Calculated properties

Ga2AlN3 (space group P3m1), (11-20) surface, 4.7 Å film by PBEsol -> ionization potential 5.49 eV
Ge2SSe (space group P2_1/m, No. 11), sheet, 3 layers by LDA -> computed minimum vertical band gap 1.090 eV [observed: bulk Ge2SSe (alloy, Pnma): smallest direct gap 1.38 eV (polarised absorption and photoreflectance)]
Ni2AsI, (11-20) film, about 8 Å thick (on the ordered crystal's own axes), with Br for the outermost I by PBE -> DOS near E_F (about ±0.2 eV) 0.788 states/eV per atom
WTaN2 (space group P-6m2, No. 187), neutral N vacancy defect (v_{N}), 36-atom cell, from the pure elements by PBEsol -> E_f 1.73 eV
IrCu3Al5 (space group Imm2) by PBE (remark: doubtful: the k-mesh, or the interpolation on it, may be too coarse) -> DOS near E_F (about ±0.2 eV) 0.342 states/eV per atom
hexagonal Na3P(0001), 4.4 Å film by PET-MAD-S 1.6 (machine-learned potential) -> surface energy per unit area 0.37 J m⁻²
SnO2(0001) (space group P3_121, No. 152), 6.3 Å film by HSE06@PBE -> ionization potential 9.20 eV [observed: SnO2 (rutile, P42/mnm): ionisation energy 8.5 eV]
Mg3Zn2O5(0 0 1) (space group Immm, No. 71), 22.7 Å film by rigid-ion Morse (force field) -> surface energy per unit area 1.96 J m⁻²